KAsS2 in P21/c, no spin
functional: r2SCAN+rVV10
volume: 27.3 Å³/atom

Nb5Bi2 in I4/mmm
functional: r2SCAN meta-GGA
volume: 22.2 Å³/atom

θ-copper dialuminide
functional: DFT (PBE)
volume: 14.9 Å³/atom
observed: volume = 14.96 Å³/atom (diffraction)

B1 C1 F1 Y4 in R-3m
functional: r2SCAN meta-GGA
volume: 19.9 Å³/atom

Hg1 Pt2 Ra2 in Immm
functional: r2SCAN meta-GGA
volume: 28.9 Å³/atom

BPS4 in I222
functional: HSE06+D3
volume: 20.9 Å³/atom
observed: volume = 22.15 Å³/atom (diffraction)

iridium tribromide in R-3
functional: r2SCAN+rVV10
volume: 26.1 Å³/atom
observed: IrBr3 (C2/m): volume = 25.96 Å³/atom (diffraction)

La1 Na1 Te2 in P-421m
functional: r2SCAN meta-GGA
volume: 36.0 Å³/atom

Na2 Pt3 Se1 in R-3m
functional: DFT (PBEsol)
volume: 17.7 Å³/atom

Nb1 Ni1 Te5 in Cmcm
functional: r2SCAN+rVV10
volume: 26.6 Å³/atom

low-cristobalite AlPO4 in C2221
functional: r2SCAN meta-GGA
volume: 14.7 Å³/atom
observed: AlPO4 (P3221): volume = 12.88 Å³/atom (298 K, diffraction)

Li4 O5 W1 in P-1
functional: r2SCAN meta-GGA
volume: 8.8 Å³/atom

lanthanum pentaborate in P21/c
functional: r2SCAN meta-GGA
volume: 9.9 Å³/atom
observed: volume = 9.90 Å³/atom (diffraction)

I6 Pb1 Pt1 in C2/c
functional: r2SCAN+rVV10
volume: 39.0 Å³/atom

Bi2 Pd1 Pt2 Te2 in R3m
functional: r2SCAN+rVV10
volume: 24.3 Å³/atom

Hg3 O4 S1 in Cm
functional: r2SCAN+rVV10
volume: 17.5 Å³/atom

B1 S2 Ta2 in P-3m1
functional: DFT (PBE)
volume: 18.4 Å³/atom

Cl2 N2 Nb1 Ta1 in Pmm2
functional: r2SCAN+rVV10
volume: 17.4 Å³/atom

Ga1 In1 S2 in Pmn21
functional: r2SCAN+rVV10
volume: 22.0 Å³/atom

trimagnesium diphosphide in P-4m2
functional: HSE06 hybrid DFT
volume: 21.9 Å³/atom
observed: Mg3P2 (Pn-3m): volume = 20.75 Å³/atom (diffraction)

I1 Li2 O6 Y1 in R-3
functional: r2SCAN meta-GGA
volume: 11.6 Å³/atom

L11 PtCu
functional: r2SCAN meta-GGA
volume: 13.6 Å³/atom

HfZr2N4 in R-3m
functional: r2SCAN+rVV10
volume: 12.1 Å³/atom

Ga5 Hf1 O14 Sm3 in P3
functional: r2SCAN meta-GGA
volume: 12.7 Å³/atom

BaIn2H2 in P-3m1
functional: r2SCAN meta-GGA
volume: 21.4 Å³/atom

Ni1 S2 Ti1 in P-4m2
functional: r2SCAN meta-GGA
volume: 19.7 Å³/atom

Ni4H3 in I-42m
functional: r2SCAN meta-GGA
volume: 7.3 Å³/atom

Pd4AgInSi in P4/mmm
functional: r2SCAN meta-GGA
volume: 16.0 Å³/atom

F12 P2 Se3 Tl2 in P-1
functional: r2SCAN+rVV10
volume: 17.6 Å³/atom

RbCu4PoS2 in R-3m
functional: r2SCAN meta-GGA
volume: 20.5 Å³/atom

DyMg5CuAg3 in R3m
functional: r2SCAN meta-GGA
volume: 19.4 Å³/atom

Zn3(BO3)As in R3c
functional: r2SCAN meta-GGA
volume: 13.5 Å³/atom